Calculations on monoclinic Ca$_2$ZnCd$_3$Ga$_2$Al$_2$ (C2) with DFT (r2SCAN) yield a N(E) within ~0.4 eV of E$_F$ of 0.329 states/eV per atom, a max. Γ phonon freq. (computed cell) of 262.8 cm-1 and a ΔE$_{mix}$ vs. Imm2 CaZn$_2$GaAl and Imm2 CaCd$_2$GaAl of 5.887 meV per atom.
With DFT (r2SCAN), we obtain for Rb2NaCaF6 (Fm-3m) (at 9 GPa) (remark: without LO-TO splitting) a highest Γ-point phonon frequency of 536 cm-1.
With DFT (PBEsol), we obtain for cubic PdCuSc$_2$ (Fm$\bar{3}$m) (remark: without LO-TO splitting) a highest Γ-point phonon frequency of 243 cm-1.
With PET-OMat-S (machine-learned potential), we obtain for tetragonal Be$_2$ZnSe$_2$Te (I$\bar{4}$m2) a formation energy of -0.60 eV/atom.
Calculations on YBS3 (C2/m) (+2.25% biaxial strain in the (001) plane) with PET-OMAD-S (machine-learned potential) (remark: without LO-TO splitting) yield a highest Γ-point phonon frequency of 674 cm-1.
With DFT (r2SCAN), we obtain for monoclinic PdCu$_2$ (C2/m) (external pressure of 8 GPa) a mean atomic volume of 12.2 Å^3/atom.
With PET-OMat-S (machine-learned potential), we obtain for hexagonal KAgF$_2$ (P6$_3$/mmc) ((11$\bar{2}$0) biaxial strain, ε = -3%) an elastic strain energy of 5.490 meV per atom and an average in-plane stress (tensile positive) of -1.708 GPa.
With DFT (PBEsol), we obtain for Zr3Pt2PdZn3 (P-62m) a N(E) within ~0.2 eV of E$_F$ of 0.627 states/eV per atom, a Voigt–Reuss–Hill shear modulus of 41.78 GPa, a Young's modulus (Voigt–Reuss–Hill average) of 114.9 GPa, an elastic stiffness constant C$_{11}$ of 227.2 GPa, an elastic stiffness constant C$_{12}$ of 122.8 GPa and an elastic stiffness constant C$_{13}$ of 143.8 GPa.
With hybrid DFT (HSE06), we obtain for β-SrCN$_2$ a lattice constant a of 3.986 Å, a cell parameter along the c axis of 15.09 Å, a mass per unit volume of 3.063 g cm⁻³, an average nearest-neighbor distance ⟨d$_{NN}$⟩ of 1.580 Å, a min. C–1NN distance of 1.228 Å and a longest C–neighbour distance in the first coordination sphere of 1.228 Å. Measurements on it find a = 3.973, c = 15.028 Å (293 K, diffraction).
With DFT (r2SCAN), we obtain for hexagonal In$_2$Sn (P6$_3$/mmc) a N(E) within ~0.2 eV of E$_F$ of 0.451 states/eV per atom.
With DFT (r2SCAN), we obtain for monoclinic GeSe$_2$O$_6$ (P2$_1$/c) ((100) biaxial strain, ε = +0.5%) a mean atomic volume of 14.3 Å^3/atom.
With GW (G₀W₀@r2SCAN), we obtain for Rb4SeTe (R-3m) (-2.4% biaxial strain in the (11-20) plane) a calculated band gap of 3.39 eV.
Calculations on ZnSe (R3m) with Stillinger-Weber (force field) yield a mean atomic volume of 22.8 Å^3/atom. Experiment gives ZnSe (F-43m) a volume of 22.55 Å³/atom (diffraction).
With HISS+SOC, we obtain for monoclinic HfTiTe$_4$ (P2/m) (external pressure of 3 GPa) a N(E) within ~0.2 eV of E$_F$ of 0.176 states/eV per atom.
With DFT (PBEsol), we obtain for tetragonal Ba$_2$Mg (I4/mmm) (constrained to the Ba$_2$Al lattice) a ρλ along the c-axis of 25.32 10⁻¹⁶ Ω m².
Calculations on Sr2Fe2OSe2F2 (I4/mmm) (at 8 GPa) with DFT (PBEsol) yield a mean atomic volume of 14.5 Å^3/atom.
With hybrid DFT (HSE06), we obtain for Rb2KTlBr4 (P2/m) (on the lattice of Rb2KTlI4) an average nearest-neighbor distance ⟨d$_{NN}$⟩ of 3.621 Å and a Br-site bond length averaged over the 6 nearest neighbours of 3.644 Å.
Calculations on monoclinic Sr$_2$Ge$_4$Sb$_3$As (Cm) (constrained to the Sr$_2$Sn$_4$Sb$_3$As lattice) with DFT (r2SCAN) (remark: without LO-TO splitting) yield a highest Γ-point phonon frequency of 174 cm-1.
Calculations on monoclinic Ta$_2$WGeSi$_5$ (C2) with hybrid DFT (HSE06) yield a N(E) within ~0.2 eV of E$_F$ of 0.161 states/eV per atom.
Calculations on CaRhSi (P4/nmm) with DFT (r2SCAN) yield a lowest zone-center optical phonon frequency (negative if imaginary) of 162.6 cm-1.
With optB88-vdW, we obtain for rock-salt ScSe (Fm-3m) (+1.5% biaxial strain in the (110) plane) a N(E) within ~0.2 eV of E$_F$ of 0.671 states/eV per atom, a Fermi-surface average of v$_F$ of 5.967 10⁵ m/s, an elastic strain energy of 3.998 meV per atom and an average in-plane stress (tensile positive) of 2.101 GPa.
Calculations on tetragonal Pd$_5$InGe (P4/mmm) with DFT (PBEsol) yield a N(E) within ~0.2 eV of E$_F$ of 0.322 states/eV per atom, a Voigt–Reuss–Hill shear modulus of 59.34 GPa, a Young's modulus (Voigt–Reuss–Hill average) of 159.5 GPa, an elastic stiffness constant C$_{11}$ of 225.2 GPa, an elastic stiffness constant C$_{12}$ of 146.0 GPa and an elastic stiffness constant C$_{13}$ of 139.8 GPa.
With AM05, we obtain for orthorhombic Ti$_3$Pt$_2$PdCu$_2$Al (Amm2) a calculated band gap of 0.00 eV.
With PET-MAD-S 1.6 (machine-learned potential), we obtain for trigonal Cu$_2$Al$_3$ (P$\bar{3}$m1) (uniaxial strain ε = +2% along [11$\bar{2}$0]) (remark: without LO-TO splitting) a highest Γ-point phonon frequency of 361 cm-1.